First-principles data

1. Y2Sc2AlN5 [R3m]: r2SCANh calculated band gap 1.13 eV
2. Mg2CdZnSe3S [Cm, no. 8]: HSE06 hybrid DFT calculated band gap 2.81 eV
3. Y3CuSnSe7 [P6_3, no. 173]: HSE06 hybrid DFT calculated band gap 1.97 eV
4. Sn2GeSi [P3m1, no. 156]: HSE03 calculated band gap 0.00 eV
5. TaWMoC3 [R3, no. 146]: r2SCAN meta-GGA calculated band gap 0.00 eV
6. CdHgTeSe [Cm, no. 8]: HSE06 hybrid DFT calculated band gap 0.54 eV
7. SrCaAuSb [F-43m, no. 216], +1.5% uniaxial strain along [100], other dimensions held: evGW0@r2SCAN calculated band gap 0.77 eV
8. pentalithium gallate [P2/m, no. 10]: DD-r2SCANH calculated band gap 7.35 eV
9. BeO [P42/mnm]: r2SCAN0 calculated band gap 10.41 eV; vs observed: BeO (P63mc): band gap = 10.6 eV
10. silicon carbide [P3m1, no. 156], -3% uniaxial strain along [11-20]: HISS calculated band gap 2.84 eV; vs observed: unstrained SiC (8-layer polytype, P63mc): band gap = 2.8 eV (optical)
11. ZnTiF6 [Fm-3m]: MS-PBEl calculated band gap 4.72 eV
12. SrO [Pm-3m]: DD-r2SCANH calculated band gap 5.32 eV; vs observed: SrO (Fm-3m): band gap = 5.77 eV
13. MnNi5 [Cmmm, no. 65], +1.12% shear strain between [100] and [010]: PBEsol+DMFT calculated band gap 0.00 eV
14. Ag2CdVTe4 [I-42m, no. 121], -0.5% uniaxial strain along [001]: HSE06 hybrid DFT calculated band gap 0.00 eV
15. CaTiIr [P4/nmm]: rSCAN calculated band gap 0.00 eV
16. AgYScAl [F-43m, no. 216]: OFR2 calculated band gap 0.00 eV
17. SnGeSi [P-3m1], +4.5% biaxial strain in the (0001) plane: HSE06 hybrid DFT calculated band gap 0.00 eV
18. Pb3ZnSSe3 [Amm2, no. 38]: HSE06 hybrid DFT calculated band gap 1.00 eV
19. alpha-Bi2SeO5 [Aem2, no. 39], +0.8% biaxial strain in the (100) plane: HSE06+D3(BJ) calculated band gap 4.05 eV
20. NH4At [Imm2, no. 44], -1% biaxial strain in the (001) plane: r2SCAN meta-GGA calculated band gap 3.45 eV
21. YGaN2 [P-4m2, no. 115], +0.5% uniaxial strain along [100]: GLLB-SC calculated band gap 1.53 eV
22. TlGaAl3As5 [Imm2, no. 44]: SOGGA calculated band gap 0.47 eV
23. Cs3F2Br [P-3m1, no. 164]: HISS calculated band gap 5.95 eV
24. trigonal Se [P3121], -0.75% biaxial strain in the (10-10) plane: HSE06+D3 calculated band gap 2.18 eV; vs observed: unstrained Se (hexagonal, P3121): band gap = 1.74 eV (300 K, direct)
25. Li2AgAuS2 [C2/m]: HSE06 hybrid DFT calculated band gap 2.34 eV
26. CaAgZnSi2 [I-4m2, no. 119]: HSEsol calculated band gap 0.00 eV
27. CsRb2LaI6 [R3, no. 146]: DD-RSH-CAM calculated band gap 6.41 eV
28. BaIn2TeSe3 [C2], -3% biaxial strain in the (100) plane: LAK calculated band gap 2.20 eV
29. Ru3Zn [P-6m2], -1% biaxial strain in the (10-10) plane: r2SCAN meta-GGA calculated band gap 0.00 eV
30. Fr2CuAgTiS4 [C222, no. 21], +2% uniaxial strain along [010], other dimensions held: HSE06 hybrid DFT calculated band gap 2.49 eV
31. Hf3ZrRh2 [P4/mmm, no. 123]: HSE06 hybrid DFT calculated band gap 0.00 eV
32. KRbRuSe2Cl4 [I-4m2, no. 119]: B3LYP calculated band gap 1.21 eV